DFT results

compound & symmetry & case & theory & remark & computed electronic band gap [eV] & observed \\
\hline
PtNiTe10 & C2/m & (001) plane strained biaxially by +2%, remaining dimensions unchanged & HISS & - & 0.00 & - \\
Bi2CuLiO2S2 & P-4m2 & - & rev-vdW-DF2 & - & 0.78 & - \\
Pt6Ni2Co3Rh & I4/mmm & - & mBEEF & - & 0.00 & - \\
YKCs2Br6 & Fm-3m & (001) plane strained biaxially by +2.4% & hybrid DFT (HSE06) & - & 5.35 & - \\
Be2Zn3S3Te2 & R3m & +1.8% shear strain between [0001] and [1-100] & hybrid DFT (HSE06) & - & 1.49 & - \\
InCuC4N4 & P-43m & - & hybrid DFT (HSE06) & - & 4.65 & - \\
alpha-SnWO4 & - & - & rMS-RPBEl & - & 1.02 & band gap = 1.7 eV (α, approximate) \\
TlHF2 & R-3m & - & DFT (r2SCAN) & - & 4.02 & - \\
4H-SnS2 & P63mc & pressure: 6 GPa & r²SCAN+rVV10 & - & 1.07 & SnS2 (4-layer polytype, P63mc) at ambient pressure: band gap = 2.22 eV (optical absorption) \\
Au2Ca5 & C2/c & uniaxial ε_[010] = -3.6%, ε⊥ = 0 & DFT (r2SCAN) & - & 0.00 & - \\
SbAs3Se6 & P21/m & - & HSE06+D3 & - & 0.92 & - \\
Pd2Se & P63/mmc & using the Pd2Te cell parameters & DFT (r2SCAN) & - & 0.00 & unstrained Pd2Se (phase not stated): band gap = 0 eV (a metal, no gap) \\
Pd2LiSb & Fm-3m & - & hybrid DFT (HSE06) & - & 0.00 & - \\
Ce2Ir3PdSi4 & P-4m2 & at 10 GPa & HSE12 & - & 0.00 & - \\
Al4FeMn3 & P4/mmm & - & DFT (PBEsol) & - & 0.00 & - \\
theta-CuAl2 & I4/mcm & (100) plane strained biaxially by -1.2% & hybrid DFT (HSE06) & - & 0.00 & unstrained CuAl2 (CuAl2 type, I4/mcm): band gap = 0 eV (a metal, no gap) \\
FeCo3Ni3 & P63/m & - & mTASK & - & 0.00 & - \\
C6H6IAs & P21/m & - & r²SCAN-L & - & 2.53 & - \\
Au3PO4 & P-43m & - & PBEsol+D3(BJ) & - & 0.00 & - \\
NbAs & I41md & shear strain of +2.25% between the [001] and [110] directions & r²SCAN-L & - & 0.00 & unstrained NbAs (I41md): band gap = 0 eV (metallic, no gap) \\
BiSn2LaO6 & R-3 & +0.5% [11-20] uniaxial strain & HSE06@PBE & doubtful: the k-points may have missed a band edge, or a crossing of bands & 2.18 & - \\
Pt3Co4Mn3 & P3m1 & - & vdW-DF2 & doubtful & 0.00 & - \\
Y2ScInO6 & R-3 & - & B1WC & - & 5.47 & - \\
Mo2Si & P-31m & - & vdW-DF3-opt1 & - & 0.00 & - \\
Pt8Fe3 & C2/m & - & hybrid DFT (HSE06) & - & 0.00 & - \\
La4AsS7 & P-4m2 & - & hybrid DFT (HSE06) & - & 0.00 & - \\
VRb2Br2I4 & I4/mmm & - & DFT (r2SCAN) & - & 0.34 & - \\
ZnPo & P63mc & +3% biaxial strain in the (0001) plane & r²SCAN0 & doubtful & 1.15 & - \\
B2 GaRu & Pm-3m & (001) plane strained biaxially by -0.75% & GW (G0W0@PBEsol) & - & 0.00 & - \\
VTlF8 & Amm2 & using the TlNbF8 cell parameters & GW (G0W0@r²SCAN) & - & 4.06 & - \\
MoTi3C3N & R3m & (10-10) plane strained biaxially by -2.25%, remaining dimensions unchanged & hybrid DFT (HSE06) & - & 0.00 & - \\
Co2SrGeP & Fmm2 & I4mm ordering & PBEsol+DMFT & - & 0.00 & - \\